Calculations on Fe2Mn2N in Pmma, orthorhombic with MACE-MPA-0 (machine-learned potential) yield an average volume per atom of 10.4 Å^3/atom.
In the lab, Li (Im-3m) shows a volume of 21.63 Å³/atom (293 K, diffraction). Calculations on bcc Li with SevenNet-0 (machine-learned potential) yield an average volume per atom of 20.1 Å^3/atom.
Calculations on Ag2IBr in P4/nmm, tetragonal with GFN1-xTB (tight binding) yield an average volume per atom of 27.1 Å^3/atom.
With EAM (force field), we obtain for Al8Cu3Co in C2, monoclinic (under biaxial strain of +0.5% in the (001) plane) an average volume per atom of 15.8 Å^3/atom.
With LDA, we obtain for SiGe in P63mc, hexagonal an average volume per atom of 21.1 Å^3/atom.
Calculations on In2NP in R3m, rhombohedral with LDA yield an average volume per atom of 19.8 Å^3/atom.
With LDA, we obtain for B6P in R-3m, rhombohedral (external pressure of 1.5 GPa) an average volume per atom of 8.4 Å^3/atom.
Calculations on Ni4Rh10Sr5B10 in Fmmm, orthorhombic with PBE yield an average volume per atom of 13.5 Å^3/atom.
As measured, InAs (F-43m) has a volume of 27.79 Å³/atom (diffraction). With rSCAN, we obtain for rock-salt InAs an average volume per atom of 22.9 Å^3/atom.
Calculations on TiZrPb2O6 in I4/m, tetragonal (under biaxial strain of +1.2% in the (001) plane) with PBEsol yield an average volume per atom of 13.2 Å^3/atom.
When HfPbO3 (Pbam) is measured, the volume is 13.97 Å³/atom (diffraction). Calculations on cubic HfPbO3 in Pm-3m, cubic with AM05 yield an average volume per atom of 13.8 Å^3/atom.
In experiments on unstrained TiN (Fm-3m), the volume is 9.51 Å³/atom (diffraction). Calculations on delta-TiN (under biaxial strain of +2.4% in the (111) plane) with PBE yield an average volume per atom of 9.9 Å^3/atom.
Calculations on Ru3Pt in Pmm2 (+1.6% uniaxial strain along [010]) with r2SCAN yield an average volume per atom of 14.0 Å^3/atom.
Experimentally, GaTlTe2 (I4/mcm) has a volume of 30.48 Å³/atom (diffraction). With PBEsol, we obtain for GaTlTe2 in I4/mcm, tetragonal an average volume per atom of 27.8 Å^3/atom.
Calculations on Mo3W in R-3m, rhombohedral (uniaxial strain ∥ [1-100]: -2.4%) with PET-MAD-S 1.6 (machine-learned potential) yield an average volume per atom of 15.7 Å^3/atom.
Calculations on ZnMnCdS3 in Imm2, orthorhombic (under biaxial strain of -0.75% in the (001) plane) with PET-OMat-S+D3(BJ) (machine-learned potential) yield an average volume per atom of 21.7 Å^3/atom.